DFT results

[r2SCAN meta-GGA] Ca2Y in P-3m1 (remark: the magnetic order is undecided): largest atomic moment = 0.51 μB, magnetisation = 0.00 T, size of the spin polarisation at Fermi level = 0.00 %, lead of parallel spins over the best other order = -4 meV per magnetic atom
[r2SCAN meta-GGA] MnGe3O8 in Cmmm, #65, temperature: 300: share of the heat-carrying phonons' scattering that is by four-phonon collisions at 300 K by the Boltzmann equation in r2SCAN = 2.5 %, free path beyond which half of the heat is carried at 300 K by the Boltzmann equation in r2SCAN = 74.3 nm
[G0W0 from r2SCAN] BeB2C4 in Cm, #8: complexity factor of the electrons by G0W0 = 1.6, electron mass by G0W0, in the lightest direction = 0.17 mₑ, electron mass by G0W0, in the heaviest direction = 1.29 mₑ, assured complexity factor of the electrons by G0W0 = 1.6, assured density-of-states mass of the electrons by G0W0 = 0.41 mₑ
[Boltzmann equation in r2SCAN] In4Rb9As7 in P-1, #2, temperature: 300: mean lattice thermal conductivity at 300 K by the Boltzmann equation in r2SCAN = 0.33 W/(m K), lattice thermal conductivity in its worst direction at 300 K by the Boltzmann equation in r2SCAN = 0.27 W/(m K), ratio of the best direction's lattice thermal conductivity to the worst's at 300 K by the Boltzmann equation in r2SCAN = 1.38, mean width of the phonons, as a share of their frequency, at 300 K by the Boltzmann equation in r2SCAN = 5.23 %, share of the lattice thermal conductivity that is tunnelling between modes at 300 K by the Boltzmann equation in r2SCAN = 55.29 %
[r2SCAN meta-GGA] Ti3Ca2O8 in R-3m, #166, (11-23) slab: surface energy = 1.05 J/m²
[r2SCAN meta-GGA] AcHO in F-43m, temperature: 300: lattice thermal conductivity along c at 300 K by the Boltzmann equation in r2SCAN = 22.64 W/(m K)
[r2SCAN meta-GGA] Fe5MnV2 in P4/mmm, #123: largest atomic moment = 2.98 μB, magnetisation = 1.27 T, size of the spin polarisation at Fermi level = 17 %
[r2SCAN, with independent particles] Al2Os3Mn in P-3m1, #164, gap: HSE06: thickness for an optical density of 3 at 193 nm = 59 nm, film's refractive index n at 193 nm = 1.60, film's extinction coefficient k at 193 nm = 1.83
[r2SCAN+rVV10] Sc4MgTe4Se in R3m, #160: width of the hyperbolic range of photon energy = 0.00 eV, chroma C* = 4, lightness L* = 53, redness a* = -2, yellowness b* = -4, least plasma energy over polarisations = 1.99 eV
[r2SCAN meta-GGA] Co2Sr2Ba3N4 in P21/c, #14: bulk modulus = 48 GPa
[Boltzmann equation in r2SCAN+U] V2Cu5O8 in P21/c, #14 (remark: without scattering by spins): ratio of the best direction's lattice thermal conductivity to the worst's at 300 K by the Boltzmann equation in r2SCAN+U = 2.30, lattice thermal conductivity in its worst direction at 300 K by the Boltzmann equation in r2SCAN+U = 1.12 W/(m K), mean lattice thermal conductivity in r2SCAN+U at 300 K = 1.83 W/(m K)
[r2SCAN meta-GGA] Ca2P in R-3m, #166 (remark: the magnetic order is undecided): net moment = 0.24 μB per atom
[HSE06 hybrid DFT] Mo2SiSe2S4 in P-3m1, #164: calculated band gap = 1.32 eV
[r2SCAN+rVV10] AlAgCs2Sb2 in Ibam, #72: density = 5.31 g/cm³, energy above competing phases = 22 meV/atom, cohesive energy = 2.81 eV/atom
[r2SCANh] NiV2O6 in P21/c: calculated least direct gap = 2.72 eV, density = 4.70 g/cm³, energy above competing phases = 36 meV/atom
[r2SCANh, of the electrons alone, at long wavelengths] ordered PbZr0.5Ti0.5O3 in R3m, #160: birefringence = 0.091, refractive index = 2.403 [measured: PbZr0.5Ti0.5O3 (alloy, P4mm): refractive index = 2.54 (film, ellipsometry at 633 nm)]
[r2SCAN+rVV10] ordered AgGa0.5Al0.5Se2 in I-4, #82: density = 5.35 g/cm³, energy above competing phases = 1 meV/atom, cohesive energy = 3.60 eV/atom
[r2SCAN meta-GGA] Be6Co2B in P-62m, #189: energy of formation = 0.02 eV per atom
[r2SCAN+rVV10] Tb2OBr3 in C2/m, #12: energy of formation = -2.61 eV per atom
[r2SCANh] NbInO3 in R-3, #148: volume = 17.8 Å³ per atom
[r2SCAN meta-GGA] Nb2CuZn5 in P4/mmm: net moment = 0.00 μB per atom
[r2SCAN meta-GGA] Ir5Al3Mn2Be2Se16 in P2/m, #10: shear modulus = 44 GPa, Young's modulus = 112 GPa
[r2SCAN meta-GGA] TcYB2 in Pnma, #62: calculated band gap = 0.00 eV
[r2SCAN meta-GGA] CdZn2(CN2)3 in F222: volume = 14.2 Å³ per atom